{"compound": "monoclinic CoPdGeSi", "space_group": "Pm, No. 6", "method": "rev-vdW-DF2", "remark": "doubtful: it includes the strain energy of another functional's geometry", "E_f [eV atom⁻¹]": -0.4}
{"compound": "monoclinic SnSi₂O₆", "space_group": "C2, No. 5", "system": "-2% uniaxial strain along [001]", "method": "HSE06@PBE", "calculated smallest direct gap [eV]": 5.452}
{"compound": "PbSi5C6", "space_group": "P3m1", "method": "DFT (PBE)", "remark": "doubtful: the gap is so narrow that the bands may be inverted", "hole conductivity effective mass (directional harmonic mean) [m0]": 0.633}
{"compound": "Ca3WO6", "space_group": "R-3", "system": "+2% biaxial strain in the (0001) plane, other dimensions held", "method": "r2SCAN+rVV10", "calculated smallest direct gap [eV]": 3.547}
{"compound": "trigonal YScInN₃", "space_group": "P3m1, No. 156", "system": "+3% biaxial strain in the (0001) plane", "method": "HSE06 hybrid DFT", "calculated bandgap [eV]": 2.3}
{"compound": "trigonal CdZnS₂", "space_group": "P3m1, No. 156", "system": "+1.5% biaxial strain in the (0001) plane", "method": "GLLB-SC", "electron effective mass [m0]": 0.18}
{"compound": "monoclinic ZrTiNi₂Si₄", "space_group": "Pm, No. 6", "system": "+1.5% biaxial strain in the (010) plane", "method": "WC", "density of states within about 0.2 eV of the Fermi energy [states/eV per atom]": 0.335}
{"compound": "trigonal Cd₂SeTe", "space_group": "P3m1, No. 156", "method": "DFT-LDA", "E_f [eV atom⁻¹]": -0.4}
{"compound": "hexagonal NaLiBa₆N₂", "space_group": "P6̄m2, No. 187", "system": "+2% biaxial strain in the (0001) plane", "method": "MACE-MPA-0 (machine-learned potential)", "average volume per atom [Å³ per atom]": 45}
{"compound": "trigonal Cd₂SSe", "space_group": "P3m1, No. 156", "method": "r2SCAN meta-GGA", "average volume per atom [Å³ per atom]": 27}
{"compound": "trigonal FeNi₂O₃", "space_group": "P3̄m1, No. 164", "system": "-0.8% biaxial strain in the (10-10) plane", "method": "r2SCAN+rVV10", "remark": "not the ground state", "density of states within about 0.2 eV of the Fermi energy [states/eV per atom]": 0.447, "spin polarization around the Fermi energy [%]": -100, "largest atomic spin magnetic moment [μB]": 3.732}
{"compound": "cubic SiSn", "space_group": "Fm3̄m, No. 225", "method": "SevenNet-0 (machine-learned potential)", "E_f [eV atom⁻¹]": 0.3}
{"compound": "Hf4S7Se", "space_group": "R3m", "method": "DFT (PBE)", "hole conductivity effective mass (directional harmonic mean) [m0]": 0.499, "VRH shear modulus G [GPa]": 28.72, "Young's modulus E in the Hill approximation [GPa]": 70.14, "elastic tensor component C11 [GPa]": 82.61, "elastic tensor component C12 [GPa]": 22.41}
{"compound": "tetragonal Sr₂ZrSnO₆", "space_group": "P4/mmm, No. 123", "system": "at 3 GPa", "method": "PET-OMat-S (machine-learned potential)", "average volume per atom [Å³ per atom]": 14}
{"compound": "orthorhombic C₅Ge₂Si₅", "space_group": "Pmm2, No. 25", "method": "DFT (PBE)", "density of states within about 0.4 eV of the Fermi energy [states/eV per atom]": 0.214}
{"compound": "tetragonal NaMnBi", "space_group": "P4/nmm, No. 129", "method": "DFT-LDA", "total magnetic moment per atom [Bohr magnetons per atom]": 0.0}
{"compound": "orthorhombic MnFePtNi₅", "space_group": "Immm, No. 71", "system": "+2% uniaxial strain along [001], other dimensions held", "method": "r2SCAN meta-GGA", "total magnetic moment per atom [Bohr magnetons per atom]": 1.3}
{"compound": "InGe", "space_group": "P63/mmc", "method": "PET-MAD-S 1.6 (machine-learned potential)", "E_f [eV atom⁻¹]": 0.3}
{"compound": "hexagonal MoSiC₂", "space_group": "P6₃mc, No. 186", "method": "MACE-MPA-0 (machine-learned potential)", "remark": "without LO-TO splitting", "highest phonon wavenumber at q = 0 (without LO–TO splitting) [1/cm]": 659}
{"compound": "hexagonal HfSiO₄", "space_group": "P6₃mc, No. 186", "method": "DFT (PBEsol)", "electron effective mass [m0]": 0.65}
{"compound": "trigonal ZrSSe", "space_group": "P3m1, No. 156", "method": "optB88-vdW", "elastic tensor component C13 [GPa]": 10.97, "elastic tensor component C33 [GPa]": 40.12, "elastic tensor component C44 [GPa]": 10.41, "isotropic Poisson ratio (VRH)": 0.236}
{"compound": "FeCrGe", "space_group": "P63/mmc", "method": "PET-OMat-S (machine-learned potential)", "elastic tensor component C11 [GPa]": 150.5, "elastic tensor component C12 [GPa]": 221.1, "elastic tensor component C13 [GPa]": 39.65, "elastic tensor component C33 [GPa]": 265.1, "elastic tensor component C44 [GPa]": 9.70}
{"compound": "hexagonal CdTe", "system": "+1% biaxial strain in the (11-20) plane", "method": "DFT (PBEsol)", "cell parameter a [Å]": 4.609, "c-axis lattice parameter [Å]": 7.595, "density ρ [g cm⁻³]": 5.764, "avg. NN distance r_NN [Å]": 2.817, "shortest Te nearest-neighbour distance [Å]": 2.817, "maximum distance from Te to its first-shell neighbors [Å]": 2.829, "lab value": "unstrained CdTe (P63mc): a = 4.57, c = 7.47 Å; unstrained CdTe (wurtzite, P63mc): density 5.9 g/cm³ (300 K)"}
{"compound": "orthorhombic BaPbSn₂O₆", "space_group": "Amm2, No. 38", "system": "-4.5% biaxial strain in the (100) plane", "method": "WC", "calculated smallest direct gap [eV]": 2.312}
{"compound": "rhombohedral Rb₃CuO₂", "space_group": "R3̄c, No. 167", "method": "DFT (PBE)", "average volume per atom [Å³ per atom]": 25, "lab value": "Rb3CuO2 (P21/c): volume 23.79 Å³/atom (diffraction)"}
{"compound": "trigonal K₂PdC₂", "space_group": "P3̄m1, No. 164", "system": "on the lattice of Rb2PdC2", "method": "PET-OMAD-S (machine-learned potential)", "elastic tensor component C44 [GPa]": 3.59, "isotropic Poisson ratio (VRH)": 0.288}
{"compound": "orthorhombic TaNb₃O₈", "space_group": "Pmmm, No. 47", "system": "+1.5% biaxial strain in the (001) plane", "method": "DFT (PBEsol)", "density of states within about 0.4 eV of the Fermi energy [states/eV per atom]": 0.492, "elastic strain energy [meV atom⁻¹]": 8.854, "average in-plane stress (tensile positive) [GPa]": 8.246}
{"compound": "cubic MnGa₄", "space_group": "Im3̄m, No. 229", "system": "+3% uniaxial strain along [111]", "method": "DFT (PBE)", "average volume per atom [Å³ per atom]": 18}
{"compound": "hexagonal SnMoSe₄", "space_group": "P6̄m2, No. 187", "system": "-2% biaxial strain in the (0001) plane", "method": "rev-vdW-DF2", "out-of-plane strain ε_⊥ for the (0001) orientation [%]": 2.071}
{"compound": "trigonal Sn₇Si₅", "space_group": "P3m1, No. 156", "method": "DFT (PBE)", "E_f [eV atom⁻¹]": 0.2}
{"compound": "Co3NiSi8", "space_group": "C2/m", "system": "-0.5% biaxial strain in the (001) plane", "method": "DFT (PBE)", "density of states within about 0.4 eV of the Fermi energy [states/eV per atom]": 0.281, "elastic strain energy [meV atom⁻¹]": 0.518, "average in-plane stress (tensile positive) [GPa]": -1.214}
{"compound": "hexagonal MoReSe₄", "space_group": "P6̄m2, No. 187", "system": "at 3 GPa", "method": "r2SCAN+D3(BJ)", "calculated bandgap [eV]": 0.0}